PBE predicts that LiNaTe (P4/nmm, No. 129) has a lowest zone-centre optic mode frequency (negative when imaginary) of 69.79 cm⁻¹, a one-third of the trace of the high-frequency dielectric tensor of 5.201, a polarization-averaged long-wavelength refractive index of 2.281 and a Δn (n<sub>e</sub> − n<sub>o</sub>) of -0.055.

Measurements on unstrained HfSiO4 (I41/amd) find a volume of 10.73 Å³/atom (diffraction). r2SCAN+SOC gives HfSiO<sub>4</sub> (F-43m, No. 216) (-2.4% uniaxial strain along [111]) a mean atomic volume of 22.8 A^3/atom.

As measured, PbTlI3 (Cmcm) has a band gap of 2.3 eV (indirect). PBEsol gives PbTlI<sub>3</sub> (Cmcm, No. 63) a computed energy band gap of 1.95 eV.

In experiments on PdCs2C2 (P-3m1), a = 5.633 Å (X-ray powder diffraction). PBEsol gives PdCs<sub>2</sub>C<sub>2</sub> (P-3m1, No. 164) a density of 4.639 g/cm3, an average nearest-neighbor distance of 2.216 Å, a unit-cell parameter a of 5.589 Å, a c of 5.243 Å and a mean distance between the cesium site and the 12 closest atoms of 3.631 Å.